tetraindium tritelluride (R-3m, no. 166); GGA-PBEsol; lattice constant a 4.305 Å; lattice constant c 38.55 Å
ferroelectric LiNbO3 (R3c), Sn substituting for Nb, 1 in 8; GGA-PBEsol; lattice constant a 5.142 Å; lattice constant c 13.87 Å; mean distance from the doped site to its 6 nearest neighbours 2.060 Å; change in volume per atom 0.716 %
rock salt lithium fluoride; GGA-PBEsol; lattice constant a 4.002 Å; vs observed: a = 4.017 Å
Cd<sub>2</sub>Be<sub>3</sub>S<sub>4</sub>Te (Cm, no. 8); GGA-PBE; lattice constant a 6.548 Å; lattice constant b 3.781 Å; lattice constant c 16.52 Å
magnesium zirconium titanium oxide (MgZrTiO<sub>5</sub>) (Amm2, no. 38); r²SCAN; lattice constant a 10.23 Å; lattice constant b 3.871 Å; lattice constant c 10.06 Å; density 4.061 g/cm³; mean distance to the nearest neighbour 1.962 Å; mean distance from Zr to its 6 nearest neighbours 2.090 Å
RbKNb2O6 (Amm2); GGA-PBEsol; lattice constant a 3.983 Å; lattice constant b 7.966 Å; lattice constant c 8.249 Å
diindium pentatelluride (Cmc2<sub>1</sub>, no. 36); PBE+D3(BJ); lattice constant a 4.321 Å; lattice constant b 16.29 Å; lattice constant c 13.32 Å; density 6.147 g/cm³; mean distance to the nearest neighbour 2.830 Å; mean spacing of the layers 6.658 Å
In<sub>2</sub>Ga<sub>2</sub>P<sub>3</sub>As (R3m, no. 160); r²SCAN; lattice constant a 4.047 Å; lattice constant c 39.91 Å
MgZn2O3 (P3m1), Fe substituting for Zn (site 2 of 4), 1 in 12; GGA-PBEsol; lattice constant a 3.255 Å; lattice constant c 15.51 Å; mean distance from the doped site to its 4 nearest neighbours 1.951 Å; change in volume per atom 0.385 %
beta-GaSe (P63/mmc), Zn substituting for Ga, under -0.8% of biaxial strain in the (0001) plane, 1 in 16; PBE+D3(BJ); lattice constant a 3.737 Å; lattice constant c 15.83 Å; mean distance from the doped site to its 4 nearest neighbours 2.429 Å; change in volume per atom -2.060 %
312 MAX phase Ti<sub>3</sub>C<sub>2</sub>Ge, point defect In<sub>Ge</sub>, 1 of 8 replaced; GGA-PBEsol; lattice constant a 3.070 Å; lattice constant c 17.86 Å; mean distance from the doped site to its 12 nearest neighbours 2.944 Å; change in volume per atom 1.150 %
wurtzite cadmium(II) telluride, point defect Ga<sub>Cd</sub>, dopant: Ga, 12.5%; r²SCAN; lattice constant a 4.644 Å; lattice constant c 7.541 Å; mean distance from the doped site to its 4 nearest neighbours 2.804 Å; change in volume per atom -0.248 %
rubidium trifluoromethanolate (P2<sub>1</sub>/c, no. 14); r²SCAN; lattice constant a 5.690 Å; lattice constant b 7.344 Å; lattice constant c 8.889 Å; β of the conventional cell 90.86 °
intermetallic MnFeCoNi<sub>5</sub> (P4/mmm, no. 123); GGA-PBEsol; lattice constant a 3.482 Å; lattice constant c 7.056 Å
WTaS3Se (P3m1); r²SCAN+D3(BJ); lattice constant a 3.276 Å; lattice constant c 24.98 Å
3R-WS2 (R3m); r²SCAN+D3(BJ); lattice constant a 3.171 Å; lattice constant c 18.56 Å; density 7.644 g/cm³; mean distance to the nearest neighbour 2.405 Å; mean spacing of the layers 6.186 Å; vs observed: a = 3.149, c = 18.434 Å (3R), density = 7.73 g/cm³ (3R)
NbSSe (Pm), Bi substituting for Nb (next to 2 S and 4 Se), 12.5% Bi; r²SCAN+D3(BJ); lattice constant a 6.013 Å; lattice constant b 3.460 Å; lattice constant c 6.611 Å; mean distance from the doped site to its 6 nearest neighbours 2.811 Å; change in volume per atom 4.363 %
Si<sub>2</sub>GeSn (Cm, no. 8); GGA-PBE; lattice constant a 15.35 Å; lattice constant b 4.111 Å; lattice constant c 9.815 Å
Si2CGe (R3m), P substituting for C, 1 in 7; GGA-PBEsol (remark: doubtful); lattice constant a 3.497 Å; lattice constant c 17.74 Å; change in volume per atom 5.732 %
magnesium zinc oxide (MgZnO<sub>2</sub>) (Cmmm, no. 65); GGA-PBEsol; lattice constant a 7.752 Å; lattice constant b 7.801 Å; lattice constant c 3.278 Å; density 4.078 g/cm³; mean distance to the nearest neighbour 1.948 Å; mean distance from Mg to its 4 nearest neighbours 1.971 Å
HgSbS<sub>3</sub> (P-1, no. 2); PBE+D3(BJ); lattice constant a 6.471 Å; lattice constant b 6.522 Å; lattice constant c 7.637 Å; density 5.436 g/cm³; mean distance to the nearest neighbour 2.393 Å; mean spacing of the layers 6.922 Å
tin arsenide (Sn<sub>4</sub>As<sub>3</sub>) (R-3m, no. 166), point defect P<sub>As</sub> (site 2 of 2), dopant: P, 16.7%; GGA-PBEsol; lattice constant a 4.065 Å; lattice constant c 35.70 Å; mean distance from the doped site to its 6 nearest neighbours 2.780 Å; change in volume per atom -1.278 %
ThGeTe (I4/mmm, no. 139); r²SCAN; lattice constant a 4.227 Å; lattice constant c 18.43 Å
intermetallic BaSn<sub>2</sub> (P-3m1, no. 164), point defect Cs<sub>Ba</sub>, dopant: Cs, 25%; GGA-PBEsol; lattice constant a 4.668 Å; lattice constant c 5.639 Å; mean distance from the doped site to its 6 nearest neighbours 3.549 Å; change in volume per atom 3.436 %
magnesium zinc tin oxide (MgZnSn<sub>2</sub>O<sub>6</sub>) (R3, no. 146); GGA-PBE; lattice constant a 5.350 Å; lattice constant c 14.30 Å; density 5.943 g/cm³; mean distance to the nearest neighbour 2.060 Å; mean distance from Sn to its 6 nearest neighbours 2.109 Å
wurtzite InSb (P63mc); GGA-PBE; lattice constant a 4.662 Å; lattice constant c 7.670 Å; density 5.443 g/cm³; mean distance to the nearest neighbour 2.860 Å; shortest distance between two atoms 2.860 Å; vs observed: InSb (P63mc): a = 4.571, c = 7.522 Å (nanostructure, X-ray diffraction); InSb (cubic -43m, F-43m): density = 5770 kg/m³
calcium nitride bromide (R-3m, no. 166), at a (0001) biaxial strain of +2.25%, indices referred to the ordered structure's axes; GGA-PBEsol; lattice constant a 3.744 Å; lattice constant c 20.20 Å; vs observed: unstrained Ca2NBr (R-3m): a = 3.717, c = 21.558 Å
Li2CoCl4 (Cmmm); GGA-PBEsol (remark: doubtful: the run may have ended in a false, metastable or unconverged electronic or spin state); lattice constant a 7.155 Å; lattice constant b 10.04 Å; lattice constant c 3.561 Å; vs observed: a = 7.139, b = 10.19, c = 3.594 Å (low temperature orthorhombic, 3.5 K, neutron powder diffraction, on the paper's own axes)
indium gallium oxide (In<sub>3</sub>GaO<sub>6</sub>) (R3, no. 146), point defect Sn<sub>In</sub> (site 3 of 3), 1 of 12 replaced; GGA-PBE; lattice constant a 5.472 Å; lattice constant c 14.47 Å; mean distance from the doped site to its 6 nearest neighbours 2.147 Å; change in volume per atom 0.834 %
niobium diarsenide (I4/mmm, no. 139), point defect Ti<sub>Nb</sub>, dopant: Ti, 20%; GGA-PBE; lattice constant a 3.434 Å; lattice constant c 8.577 Å; mean distance from the doped site to its 10 nearest neighbours 2.805 Å; change in volume per atom -0.543 %
intermetallic MgCd (P3m1, no. 156), ε<sub>biaxial</sub> = +1.5%, strain plane (0001); GGA-PBE; lattice constant a 3.273 Å; lattice constant c 14.59 Å
yttrium aluminum germanide (YAl<sub>2</sub>Ge<sub>2</sub>) (P-3m1, no. 164); GGA-PBEsol; lattice constant a 4.225 Å; lattice constant c 6.562 Å; vs observed: a = 4.205, c = 6.699 Å (diffraction)